AlTlCs2Cl6 (Fm-3m, cubic) was studied in DFT-LDA, where its calculated band gap equals 3.26 eV.
MoNbS4 (R3m, rhombohedral) (at 1.5 GPa) was studied in HSE, where its calculated band gap equals 0.00 eV.
Within evGW0@r2SCAN, Al4InN2P3 (R3m, rhombohedral) ((0001) in-plane biaxial strain of +2%, no out-of-plane cell relaxation) is found to have a calculated band gap of 0.94 eV.
Within HSE, Mn4Si7 (P-4c2, tetragonal) (uniaxial strain ε = +1.6% along [001]) is found to have a calculated band gap of 1.43 eV. Experiment gives unstrained Mn4Si7 (P-4c2) a band gap of 0.6 eV (from intrinsic conduction above 500 C, compositions MnSi1.73 to MnSi1.75).
Within HSE06+D3, C14H12Br4 (P-1) (at 1 GPa) is found to have a calculated band gap of 3.22 eV.
Within GGA-PBEsol, PuRhIn (P-62m) (remark: not the ground state) is found to have a calculated band gap of 0.00 eV.
lithium barium orthosilicate (I-42m, tetragonal) ((100) in-plane biaxial strain of +2%, no out-of-plane cell relaxation) was studied in r²SCAN, where its calculated band gap equals 5.23 eV.
Within HISS, ZnMg5 (Amm2, orthorhombic) ((100) in-plane biaxial strain of +3%, no out-of-plane cell relaxation) is found to have a calculated band gap of 0.00 eV.
Al4Fe5Cr (P4/mmm, tetragonal) (uniaxial strain ε = +0.75% along [001]) was studied in PBEsol+DMFT, where its calculated band gap equals 0.00 eV.
Within HSE, aluminum telluride (R-3c, rhombohedral) is found to have a calculated band gap of 0.60 eV. When Al2Te3 (phase not stated) is measured, the band gap is 2.4 eV.
Within MS2, ordered ZnS0.5Se0.5 (Cm, monoclinic) (uniaxial [100] strain of +1%, laterally clamped) is found to have a calculated band gap of 1.96 eV.
Zn2NiO4 (Imma, orthorhombic) was studied in HSE (remark: doubtful), where its calculated band gap equals 0.77 eV.
Cu3N (Pm-3m) (+3.6% shear strain between [001] and [110]) was studied in M06, where its calculated band gap equals 1.78 eV. Measurements on unstrained Cu3N (Pm-3m) find a band gap of 1.75 eV.
Within HSE, Hf2SSe3 (P3m1) (-2% biaxial strain in the (0001) plane) is found to have a calculated band gap of 0.90 eV. In the lab, unstrained Hf2SSe3 (alloy, P-3m1) shows a band gap of 1.35 eV (300 K, optical absorption edge).
Within SCAN+rVV10, C6H10O3 (P32, trigonal) (at 4 GPa) is found to have a calculated band gap of 4.80 eV.
scandium iodide (Cmcm, orthorhombic) was studied in DSH, where its calculated band gap equals 3.56 eV.
PdAg3Co12 (P-6m2, hexagonal) (at the lattice parameters of Co12Cu3Pd) was studied in GGA-PBEsol, where its calculated band gap equals 0.00 eV.
Within GGA-PBEsol, niobium (R-3m, rhombohedral) is found to have a calculated band gap of 0.00 eV. Measurements on Nb (phase not stated) find a band gap of 0 eV (a metal, no gap).
ZnPbMg2S4 (P3m1, trigonal) was studied in DD-r2SCANH, where its calculated band gap equals 2.49 eV.
Within GGA-PBEsol, AuPdSb2 (P-3m1, trigonal) (at 1 GPa) is found to have a calculated band gap of 0.00 eV.
In5BP3Sb3 (P3m1, trigonal) was studied in HSEsol, where its calculated band gap equals 0.00 eV.
Within HSE, alpha-CdUO4 is found to have a calculated band gap of 3.54 eV.
Within r²SCAN, Al7Ag (Fm-3m, cubic) is found to have a calculated band gap of 0.00 eV.
Within HSE, RhLiCs2F6 (P-3m1, trigonal) (uniaxial strain ε = +1% along [11-20]) is found to have a calculated band gap of 4.79 eV.